Computed values

## tetragonal Na₂CdSiSe₄ (space group I4̄2m)
WC results
atomic volume: 27.7 Å³/atom

## trigonal Hf₃Ta₂WN₆ (space group P3m1)
r²SCAN results
atomic volume: 11.0 Å³/atom

## orthorhombic Cr₃Ir (space group Immm)
MACE-MPA-0 (machine-learned potential) results
atomic volume: 12.5 Å³/atom
expt.: Cr3Ir (Pm-3n): volume = 12.85 Å³/atom (diffraction)

## NiCo (space group Pm-3m)
GGA-PBEsol results
atomic volume: 10.5 Å³/atom

## cubic LiCoC₄O₄ (space group P4̄3m)
LDA results
atomic volume: 16.7 Å³/atom

## chalcopyrite AgGaTe₂
LDA results
atomic volume: 29.2 Å³/atom
expt.: volume = 29.51 Å³/atom (diffraction)

## tetragonal GdBi₂O₄Cl (space group P4/mmm), -1% biaxial strain in the (001) plane
HSE results
atomic volume: 16.8 Å³/atom
expt.: unstrained GdBi2O4Cl (P4/mmm): volume = 16.75 Å³/atom (diffraction)

## tetragonal NaZnBiSb (space group I4/mmm)
HSE results
atomic volume: 28.3 Å³/atom

## C4H7BrINTe2 (space group Cc)
r²SCAN results
atomic volume: 16.7 Å³/atom

## hexagonal Mo₄AgGeC₂ (space group P6̄m2)
LDA results
atomic volume: 13.1 Å³/atom

## tetragonal LaAu₂Cd₂ (space group I4/mmm)
GAM results
atomic volume: 26.1 Å³/atom

## monoclinic YScN₂ (space group C2/m)
PET-MAD-S 1.6 (machine-learned potential) results
atomic volume: 13.1 Å³/atom

## Au2NiSn (space group R3m)
BEEF-vdW results
atomic volume: 19.6 Å³/atom

## Pb3O4 (space group Pbam), +0.5% uniaxial strain along [100]
r²SCAN results
atomic volume: 17.1 Å³/atom
expt.: unstrained Pb3O4 (P42/mbc): volume = 18.20 Å³/atom (293 K, diffraction)

## monoclinic CrCo₂ (space group Cm)
PET-OMat-S (machine-learned potential) results
atomic volume: 10.8 Å³/atom

## monoclinic Ca₂Cu₃PdGe₂P₂ (space group C2), +1.6% biaxial strain in the (001) plane
SevenNet-0 (machine-learned potential) results
atomic volume: 17.3 Å³/atom